Simulation summary

Formula; Space group; Case; Functional; Remark; Result; lab value
InIr2Sc2; P4/mbm, #127; -; r2SCAN meta-GGA; -; total magnetic moment per atom 0.00 Bohr magnetons per atom; -
Cs4O12RaU3; Fmm2, #42; -; r2SCAN meta-GGA; -; atomic volume 21.1 Å³/atom; -
BIr4Mg2Tm; P2/m, #10; -; r2SCAN meta-GGA; -; atomic volume 14.5 Å³/atom; -
zirconium nitride chloride; Pmmn, #59; -; DFT (PBE); -; E_f -1.82 eV/atom; -
Ba3IrSi3N3; P63/m; -; DFT-LDA; -; E_f -0.60 eV/atom; -
F6InV; Imma, #74; -; r2SCAN+U; -; calculated minimum direct band gap 1.96 eV; -
Cs3Pb4Rb; Cc, #9; -; r2SCAN meta-GGA; -; "mass density 5.45 g/cm3; signed distance to the hull of all other phases (positive above) 15 meV/atom; atomization energy per atom 2.14 eV/atom"; -
KS2Zr; R-3m, #166; -; r2SCAN meta-GGA; -; E_f -1.76 eV/atom; -
cubic lanthanum cobaltite; -; -; r2SCAN meta-GGA; -; E_f -2.48 eV/atom; LaCoO3 (R-3c): formation enthalpy -1232 kJ/mol (powder, 298.15 K, acid solution calorimetry)
CuCo2O4; I41/amd; -; r2SCAN meta-GGA; -; "shear modulus G 87 GPa; Young's modulus of elasticity 231 GPa"; -
YFe2Si2; I4/mmm; no spin; r2SCAN meta-GGA; -; E_f -0.49 eV/atom; -
Bi2Br2CaS3; R-3m, #166; -; HSE06 hybrid DFT; -; calculated bandgap energy 1.56 eV; -
2H-silver indium oxide; -; -; r2SCAN meta-GGA; -; total magnetic moment per atom 0.00 Bohr magnetons per atom; -
stannous chloride; P2_1/c, #14; -; r2SCAN meta-GGA; -; E_f -1.14 eV/atom; SnCl2 (Pnma): formation enthalpy -325.1 kJ/mol (298 K, tabulated standard enthalpy of formation)
NaO6RbRu2; R3, #146; -; r2SCAN meta-GGA; -; calculated bandgap energy 1.09 eV; -
GdHg3; Pm-3m, #221; -; r2SCAN meta-GGA; -; total magnetic moment per atom 0.00 Bohr magnetons per atom; -
PdPo2Rb2; Immm, #71; -; r2SCAN meta-GGA; -; r2SCAN electronic dielectric constant 8.14; -
Mn2O6RhTi; P1, #1; -; r2SCAN+U; -; "maximum local magnetic moment 4.01 Bohr magnetons; magnetization 0.00 T; energy by which FM order is favored over the best competing order -4.7 meV per magnetic atom"; -
potassium hexafluorotantalate; R-3, #148; -; PBE0; -; total magnetic moment per atom 0.00 Bohr magnetons per atom; -
As2AuNa5; P6_3/mmc, #194; -; r2SCAN meta-GGA; -; "calculated minimum direct band gap 0.85 eV; calculated band gap including spin-orbit coupling 0.51 eV"; -
Cl6MgSn2; R3, #146; -; r2SCAN+rVV10; -; atomic volume 26.9 Å³/atom; -
BHf3Ni2Rh3; P-62m, #189; -; r2SCAN meta-GGA; -; incompressibility 214 GPa; -
sodium germanate; Cmc2_1, #36; -; r2SCANh; -; E_f -1.95 eV/atom; -
ScTiNb2CN3; P3m1; -; r2SCAN meta-GGA; -; "mass density 6.53 g/cm3; signed distance to the hull of all other phases (positive above) 12 meV/atom; atomization energy per atom 7.02 eV/atom; electronic DOS g(E_F) 0.04 per eV per atom"; -
C2LaRh; Amm2, #38; -; r2SCAN meta-GGA; -; E_f -0.43 eV/atom; -
Br6Cs2RbSb; Fm-3m, #225; -; HSEsol; -; E_f -1.42 eV/atom; -
copper dichromate; P1, #1; element: Li; r2SCAN+U; -; "mean binding energy of lithium atoms occupying interstitial voids 3.83 eV/atom; average Li intercalation voltage 3.83 V; volume expansion upon Li insertion -0.4 %; incorporated Li content x (atoms/f.u.) 1; ΔE vs. competing phases (Li-filled host) 48 meV/atom"; -
cobalt metavanadate; C2/c, #15; -; r2SCAN+U; the magnetic order is undecided; total magnetic moment per atom 0.33 Bohr magnetons per atom; CoV2O6 (P-1): saturation moment per atom 0.3556 μB (single crystal, in a saturating field, magnetisation)
Mo3NaTe3; P6_3/m, #176; -; r2SCAN meta-GGA; -; E_f -0.50 eV/atom; -
MoO6Sr2V; I4/m, #87; -; r2SCAN+U; -; total magnetic moment per atom 0.00 Bohr magnetons per atom; -
Ag2O2Pd; Cmmm, #65; -; HSE06 hybrid DFT; -; "calculated minimum direct band gap 2.27 eV; mass density 5.65 g/cm3"; -
Ba2NbO6Tb; I4/m, #87; -; DFT (PBE); -; "mass density 6.68 g/cm3; signed distance to the hull of all other phases (positive above) -32 meV/atom"; -